{"compound": "VNb4N5 (vanadium niobium nitride)", "space_group": "P-6m2", "method": "r2SCAN", "volume [Å³/atom]": 10.4}
{"compound": "In4As3Bi", "space_group": "Amm2", "method": "PET-MAD-S 1.6 (machine-learned potential)", "remark": "without LO-TO splitting", "highest zone-center phonon frequency [cm-1]": 210}
{"compound": "LiYPdGe (lithium yttrium palladium germanide)", "space_group": "F-43m", "method": "PBEsol", "formation energy [eV/atom]": -0.77}
{"compound": "K2BaTa2O7", "space_group": "I4/mmm", "system": "at 16 GPa", "method": "MACE-MPA-0 (machine-learned potential)", "volume [Å³/atom]": 13.6}
{"compound": "Ba2RuZnO6 (barium ruthenium zinc oxide)", "space_group": "Fm-3m", "system": "+2% [111] uniaxial strain", "method": "v2-sregTM", "remark": "not the ground state", "calculated band gap [eV]": 0.00}
{"compound": "Tl6Si5 (thallium silicide)", "space_group": "R-3c", "method": "r2SCAN+D3(BJ)-ATM", "density of states within about 0.4 eV of the Fermi level [states/eV per atom]": 0.235}
{"compound": "dipotassium telluride", "space_group": "P4/nmm", "method": "SevenNet-l3i5 (machine-learned potential)", "volume [Å³/atom]": 42.3, "observed": "K2Te (Fm-3m): volume = 46.50 Å³/atom (diffraction)"}
{"compound": "luzonite Cu3AsS4", "system": "+1% [100] uniaxial strain", "method": "PBEsol", "remark": "without LO-TO splitting", "highest zone-center phonon frequency [cm-1]": 327}
{"compound": "LiSnNO", "space_group": "R3m", "method": "SCAN+rVV10", "calculated band gap [eV]": 1.28}
{"compound": "PbLa2SnO6", "space_group": "R3", "method": "PBEsol", "density [g/cm³]": 7.247, "mean distance to the nearest neighbour [Å]": 2.183, "lattice constant a [Å]": 5.992, "lattice constant c [Å]": 15.47, "mean distance from the La site to its 6 nearest neighbours [Å]": 2.444}
{"compound": "Hf4ZnSnO2 (hafnium zinc tin oxide)", "space_group": "P-6m2", "method": "PBEsol", "lowest optical phonon at the zone centre (negative if imaginary) [cm⁻¹]": 44.69}
{"compound": "GaAl2P2As", "space_group": "Imm2", "method": "mBEEF", "formation energy [eV/atom]": -0.64}
{"compound": "Cu2GaSi (copper gallium silicide)", "space_group": "P4/mmm", "system": "constrained to the Ni2GaSi lattice", "method": "LDA", "calculated band gap [eV]": 0.00}
{"compound": "lithium gallium ditelluride", "space_group": "P3m1", "method": "rVV10", "formation energy [eV/atom]": -0.30}
{"compound": "Ni5SbTe2", "space_group": "I4/mmm", "method": "TM", "density of states within about 0.2 eV of the Fermi level [states/eV per atom]": 0.685}
{"compound": "CoPd7 intermetallic", "space_group": "Fm-3m", "method": "PBEsol", "remark": "doubtful", "net magnetic moment [μB/atom]": 0.58}